Computed values

Calculations on tetragonal barium titanate with r²SCAN+rVV10 yield a net magnetic moment of 0.00 μB per atom. With HSE06, we obtain for LiScF4 in I41/a a calculated least direct gap of 8.88 eV. Calculations on WFeSn in F$\bar{4}$3m with r2SCAN yield a formation energy of 0.33 eV per atom. Calculations on Pt$_3$S$_4$ in Fmmm with r²SCAN+rVV10, for the best-conducting or the mean polarisation (remark: above a zero of ε1 at 0.74 eV that is too damped to count) yield an energy of the lowest plasmon for the best-conducting or the mean polarisation of 8.80 eV. With r2SCAN, we obtain for NbMoN$_2$ in P$\bar{6}$m2 a net magnetic moment of 0.00 μB per atom. Calculations on a (112) slab of monoclinic barium bismuthate in C2/m with r2SCAN (remark: perhaps lowered by a distortion) yield a surface energy of 0.63 J/m². Calculations on ordered In$_{0.5}$Al$_{0.5}$Sb in R3m with r²SCAN with spin-orbit coupling yield a split-off energy of the valence edge in r2SCAN of 0.683 eV, a spin splitting at the valence edge in r2SCAN of 0.000 meV, a linear coefficient of the valence edge's spin splitting in r2SCAN of 0.01 eV Å, a share of Rashba's pattern in the valence edge's spins in r2SCAN of 0.00 % and a spin splitting at the conduction edge in r2SCAN of 0.000 meV. Calculations on BaBi3 in Pm-3m with r²SCAN+rVV10 yield a volume of 33.3 Å³ per atom. Calculations on ordered Sn$_{0.75}$Ge$_{0.25}$O in P4mm with r2SCAN yield a formation energy of -1.28 eV per atom. Calculations on ErLuH$_2$O$_2$ in P$\bar{4}$m2 with r2SCAN yield a volume of 11.5 Å³ per atom. With r2SCAN, we obtain for HfTi$_3$OsIr$_3$Sb$_4$ in R3m a resistivity at 300 K of 72.5 μΩ cm. Calculations on Bi$_2$CdTe$_4$ in R$\bar{3}$m with r2SCAN yield an electronic permittivity of 20.12. Calculations on a (102) slab of chalcopyrite zinc tin arsenide with r2SCAN yield a surface energy of 0.70 J/m². Calculations on Cu$_2$PdO$_4$ in I4$_1$/a with r²SCAN+U (remark: the magnetic order is undecided) yield a largest atomic moment of 0.14 μB, a magnetisation of 0.04 T and a size of the spin polarisation at Fermi level of 79 %. Calculations on a (001) slab of LaMgSb$_2$ in Pbcm with r²SCAN+rVV10 yield a surface energy of 0.76 J/m². With r2SCAN, we obtain for Be$_3$TaBO$_7$ in R3m a formation energy of -2.89 eV per atom. With the Boltzmann equation for a metal (on r²SCAN's electron-phonon coupling, with PBEsol's spin-orbit correction), we obtain for HfZrRu2 in Fm-3m (spin-orbit: if heavy) a phonon-limited resistivity at 300 K in r2SCAN, with any correction for spin-orbit coupling of 7.13 μΩ cm, a phonon-limited resistivity at 300 K along the best direction in r2SCAN, with any correction for spin-orbit coupling of 7.13 μΩ cm, a ratio of the highest to the lowest resistivity by direction in r2SCAN, with any correction for spin-orbit coupling of 1.00, a mean free path of electrons at 300 K in r2SCAN, with any correction for spin-orbit coupling of 38.1 nm, a Drude lifetime of the electrons at 300 K of 41.0 fs and a resistivity at 300 K of a square wire 8 nm wide in r2SCAN, with any correction for spin-orbit coupling of 37.5 μΩ cm. With Boltzmann equation in r²SCAN, we obtain for BaSi(PO$_4$)$_2$ in C2/m a share of the lattice thermal conductivity that is tunnelling between modes at 600 K by the Boltzmann equation in r2SCAN of 19.00 %, a ratio of the best direction's lattice thermal conductivity to the worst's at 600 K by the Boltzmann equation in r2SCAN of 2.66, a lattice thermal conductivity in its worst direction at 600 K by the Boltzmann equation in r2SCAN of 1.62 W/(m K), a mean width of the phonons, as a share of their frequency, at 600 K by the Boltzmann equation in r2SCAN of 3.70 % and a mean lattice thermal conductivity in r2SCAN at 600 K of 2.9 W/(m K). Calculations on Si$_2$As$_{11}$ in P2/m with HSE06 yield a calculated least direct gap of 0.74 eV and a calculated band gap with spin-orbit coupling of 0.72 eV. Calculations on Zn2SiO4 in Pc with r2SCAN yield a volume of 12.3 Å³ per atom. In the lab, Zn2SiO4 (R-3) shows a volume of 12.52 Å³/atom (diffraction). With r2SCAN, we obtain for ErZr$_2$TaRu$_4$ in P4/mmm a volume of 17.2 Å³ per atom. Calculations on α-BiB3O6 in C2 with r²SCANh yield a volume of 11.3 Å³ per atom. In the lab, it shows a volume of 11.13 Å³/atom (diffraction). With AMSET without the carriers' screening of phonons (r²SCAN's bands fitted to HSE06's, with spin-orbit coupling), we obtain for Ba$_3$C$_4$N$_2$ in P2$_1$/c (temperature: 900, bands: hse06, carriers: electrons, doping: 19) a Seebeck coefficient with 10¹⁹ electrons per cm³ at 900 K by AMSET of -593 μV/K, a peak power factor with electrons at 900 K by AMSET of 4.3 μW/(cm K²), a peak power factor with electrons at 900 K by AMSET along the best axis of 6.0 μW/(cm K²), a ratio of the best axis's peak power factor with electrons at 900 K by AMSET to the worst axis's at that doping of 3.5 and a peak figure of merit with electrons at 900 K for an assumed lattice of 0.34. Calculations on CaHf$_6$TiCo$_6$PtSb$_7$As in R3m with HSE06 yield a lattice thermal conductivity in its best direction at 300 K by the Boltzmann equation in HSE06 of 8.75 W/(m K). With r2SCAN, we obtain for Be$_2$SiP$_2$Se in I$\bar{4}$m2 a volume of 16.8 Å³ per atom. Calculations on a (121) slab of GaSiPN$_4$ in I2$_1$2$_1$2$_1$ with r2SCAN (remark: may be polar) yield a surface energy of 2.51 J/m². Calculations on MgHf3N4 in Pm-3m (wavelength: 633, thickness: 10) with r2SCAN yield a contrast of the reflectance between polarisations at 633 nm of 0 points. Calculations on Cu$_2$ZnSiTeS$_3$ in Cm with r2SCAN yield a bulk modulus of 76 GPa. Calculations on CuAu4Sn in R3 with r2SCAN yield a density of 15.40 g/cm³, an energy above competing phases of 74 meV/atom, a cohesive energy of 3.47 eV/atom and a states at Fermi level of 0.28 per eV per atom. With r²SCAN+rVV10, we obtain for half-Heusler NbIrGe a bulk modulus of 211 GPa. With r2SCAN, we obtain for hafnium pyrophosphate in P2$_1$/c a shear modulus of 38 GPa and a Young's modulus of 83 GPa. With r²SCAN+rVV10, we obtain for BaPtSe$_3$ in P6$_3$/mmc a net magnetic moment of 0.00 μB per atom.